Calculations on TiZr₂HfO₈ (space group Pm, no. 6) (-1.5% biaxial strain parallel to (010)) with DFT (PBE) yield a calculated E_gap of 3.0 eV.
With DFT (LDA), we obtain for Al2SeS (space group P3m1) (at 4.5 GPa) a calculated E_gap of 0.8 eV.
With DFT (PBE), we obtain for CaCO₃ (space group Pnma, no. 62) (-1% biaxial strain parallel to (010)) a calculated E_gap of 4.7 eV.
With optB86b-vdW+U, we obtain for V₂BiTaLi₄O₁₂ (space group R3, no. 146) (+2.4% biaxial strain parallel to (0001)) a calculated E_gap of 1.5 eV.
Calculations on tetragonal BaTiO3 (space group P4mm) with GW (G0W0@LDA) yield a calculated E_gap of 3.4 eV. In experiments on BaTiO3 (P4mm), the band gap is 3.3 eV (perovskite, approximate).
With hybrid DFT (HSE06), we obtain for a 2D sheet of GeSb₂Se₂Te₂ a calculated E_gap of 0.9 eV.
With DFT (r2SCAN), we obtain for GaSc5N6 (space group Amm2) (-1.5% biaxial strain in the (001) plane) a calculated E_gap of 1.1 eV.
Calculations on Mo₆NaSe₈ (space group R3̄, no. 148) (+1% biaxial strain parallel to (101̄0)) with DFT (PBEsol) yield a calculated E_gap of 0.0 eV.
With r2SCAN0, we obtain for Pb3Zr2TiO9 (space group Amm2) (-3% biaxial strain in the (100) plane) (remark: doubtful: the step to a band edge, which was taken from another method's bands, may not hold here) a calculated E_gap of 5.0 eV.
Calculations on a 2D sheet of CdSnSe₂ with rSCAN yield a calculated E_gap of 1.7 eV.
With DFT (LDA), we obtain for KLaSn2O6 (space group P4/mmm) (+2% biaxial strain in the (001) plane) a calculated E_gap of 0.8 eV.
With HSEsol, we obtain for Na₄SiCO₆ (space group C2, no. 5) (under 8 GPa pressure) a calculated E_gap of 5.1 eV.
Calculations on wurtzite ZnS (space group P6₃mc, no. 186) (+2% biaxial strain parallel to (0001)) with PBEsol+D3(BJ) yield a calculated E_gap of 1.8 eV. Experiment gives unstrained ZnS (2H, P63mc) a band gap of 3.91 eV (2 K, gap at Gamma).
With HSE06@PBE, we obtain for GeSiO₄ (space group C2, no. 5) (ε_[001] = -1%, uniaxial) a calculated E_gap of 6.0 eV.
With hybrid DFT (HSE06), we obtain for wurtzite InAs (space group P63mc) (-4.5% biaxial strain in the (0001) plane, other dimensions held) a calculated E_gap of 0.3 eV. Experiment gives InAs (wurtzite, P63mc) a band gap of 0.44 eV (nanostructure, 300 K, polarized photocurrent spectroscopy).
With DFT (PBE), we obtain for ZnCdS₂ (space group P3m1, no. 156) (+2.4% biaxial strain parallel to (0001)) a calculated E_gap of 1.3 eV.
With PBEsol0, we obtain for Cs2GeCl3I3 (space group R3m) a calculated E_gap of 1.8 eV.
With hybrid DFT (HSE06), we obtain for a 2D sheet of PTeAsSe₂ (remark: doubtful: the step to a band edge, which was taken from another method's bands, may not hold here) a calculated E_gap of 0.4 eV.
Calculations on alpha-SnO with rev-vdW-DF2 yield a calculated E_gap of 0.2 eV. In the lab, it shows a band gap of 0.7 eV.
Calculations on a sheet of SnS2 with DFT (PBEsol) yield a calculated E_gap of 1.5 eV.
Calculations on Mn₃AsC (space group Pm3̄m, no. 221) with revTPSS (remark: not the ground state) yield a calculated E_gap of 0.0 eV.
With DFT (PBEsol), we obtain for Al₃P₂As (space group Cm, no. 8) a calculated E_gap of 1.7 eV.
With HSE06@PBE, we obtain for a 2D sheet of GaS (+1% in-plane uniaxial strain perpendicular to the shortest lattice vector) a calculated E_gap of 3.1 eV.
Calculations on Al₂Ga₄InYN₈ (space group Pm, no. 6) (ε_[100] = -1.2%, uniaxial) with DFT (LDA) yield a calculated E_gap of 1.6 eV.